r2SCAN meta-GGA run on (013) RhTiSi surface (Pnma) finished: surface energy σ = 2.3 J/m^2
HSE06, of the electrons alone, at long wavelengths run on Pb2Pa2O7 (Cmmm) finished: double refraction = 0.136, refraction index = 2.287
r2SCAN meta-GGA run on ilmenite-type MgGeO3 (R-3), (10-14) surface finished: surface energy σ = 1.4 J/m^2
r2SCAN meta-GGA run on (11-23) Mn7F16 surface (R-3) finished: surface energy σ = 0.4 J/m^2
r2SCAN+rVV10 run on BeMgSe2 (I-42d) finished: crystallographic density Dx = 3.76 g/cm³, energy relative to competing phases = 53 meV per atom, E_coh = 3.93 eV atom⁻¹
r2SCAN+D4, with independent particles run on GeSb4S4 (P-3m1) finished: optical constant k of the film at 193 nm = 1.74, film refractive index at 193 nm = 0.87
r2SCAN meta-GGA run on Pd3P (Pnma) finished: average volume per atom = 15 A^3/atom [experiment: volume 14.35 Å³/atom (diffraction)]
phonons at Γ and the response to a field (r2SCAN+rVV10) run on SnInTe3 (R-3), temperature: 900, bands: hse06, carriers: electrons, doping: 19 finished: εs (AMSET input) = 19.4, effective polar optical phonon energy = 16 meV